1. BiSbSSe2 (space group #156): r2SCAN+D3(BJ) CBM effective mass 0.16 m_e
2. CuCd2GaSe4 (space group I-42m): evGW0@r2SCAN theoretical electronic band gap 0.81 eV
3. Mg3Ga2O6 (space group #160), constrained to the Mg3In2O6 lattice: GW (G0W0 from HSE06) theoretical electronic band gap 3.63 eV
4. InNbO4 (space group Pnc2), +2.4% biaxial strain in the (001) plane: DD-r2SCANH theoretical electronic band gap 5.27 eV
5. GaTaO4 (space group #216), constrained to the GaVO4 lattice: GGA-PBEsol static dielectric constant κ 4.2
6. Ta3Sb2 (space group #166): MACE-MPA-0 (machine-learned potential) atomic volume 20.6 Å3/atom
7. Rh2In3 (space group #164), at 4 GPa: GGA-PBEsol theoretical electronic band gap 0.00 eV
8. SrOs2O6 (space group #162): PBEsol+U+SOC theoretical electronic band gap 0.00 eV
9. CaCdOTe (space group P63mc): SG4 atomic volume 23.2 Å3/atom
10. CaTa2O6 (space group #162): PET-OMAD-S (machine-learned potential) atomic volume 13.2 Å3/atom; vs measured: CaTa2O6 (Pnma): volume 12.41 Å³/atom (diffraction)
11. zinc blende AlAs (space group #216): HSE theoretical minimum direct band gap 2.893 eV; vs measured: smallest direct gap 3.0 eV (298 K)
12. CaPdPtGa2 (space group #119): GGA-PBEsol (remark: without LO-TO splitting) top zone-centre optical mode 242 cm-1
13. Ga2Al3N5 (space group #139), at 2 GPa: GGA-PBEsol (remark: without LO-TO splitting) top zone-centre optical mode 770 cm-1
14. ReAlSi (space group #129): r²SCAN theoretical minimum direct band gap 1.328 eV
15. MgZr3C (space group #221): MS-PBEl theoretical electronic band gap 0.00 eV
16. LaSc2Cu (space group #99): SevenNet-l3i5 (machine-learned potential) atomic volume 24.5 Å3/atom
17. KRhS2 (space group #164): GGA-PBEsol (remark: doubtful) static dielectric constant κ 11.9
18. A15 Ta3Au, biaxially strained by -0.5% in the (001) plane: TM theoretical electronic band gap 0.00 eV; vs measured: unstrained Ta3Au (A15, Pm-3n): band gap 0 eV (a metal, no gap)
19. Ni4N (space group Pm-3m): LAK magnetic moment per atom 0.44 Bohr magnetons per atom
20. KGdTe2 (space group #166), +1.6% uniaxial deformation along [0001], cell otherwise fixed: r²SCAN (remark: without LO-TO splitting) top zone-centre optical mode 147 cm-1
21. CoSn2 (space group #225), biaxially strained by -1% in the (001) plane: r²SCAN density 8.607 g/cm3, avg. NN distance r_NN 2.648 Å, shortest Sn nearest-neighbour distance 2.648 Å, first-shell Sn bond distance (max.) 2.648 Å, lattice strain Δd/d_0 of the (001) planes 0.777 %
22. CH4 (space group #217): r²SCAN theoretical minimum direct band gap 8.422 eV
23. MoO2I2 (space group #15), at 4 GPa: r2SCAN+rVV10 a 16.41 Å, cell length b 3.845 Å, c-axis length 7.364 Å, density 5.600 g/cm3, avg. NN distance r_NN 2.140 Å, first-shell O bond distance (max.) 1.864 Å
24. AgCuC2 (space group #12): r²SCAN electronic density of states near the Fermi level (within about 0.2 eV) 0.351 states/eV per atom, mean magnitude of the group velocity on the Fermi surface 6.099 10⁵ m/s, Voigt–Reuss–Hill shear modulus 35.38 GPa, VRH Young's modulus 98.20 GPa, ħω_p (directional average) 5.902 eV, direction-averaged ρλ 9.535 10⁻¹⁶ Ω m²